DFT results

We ran LDA on cubic tantalum carbide and found that its volume is 10.7 Å³/atom. Experimentally, it has a volume of 11.04 Å³/atom (diffraction).
We ran GGA-PBEsol on B2 ZrRu (Pm-3m) (at 8 GPa) and found that its volume is 16.3 Å³/atom. In experiments on ZrRu (Pm-3m) at ambient pressure, the volume is 17.16 Å³/atom (diffraction).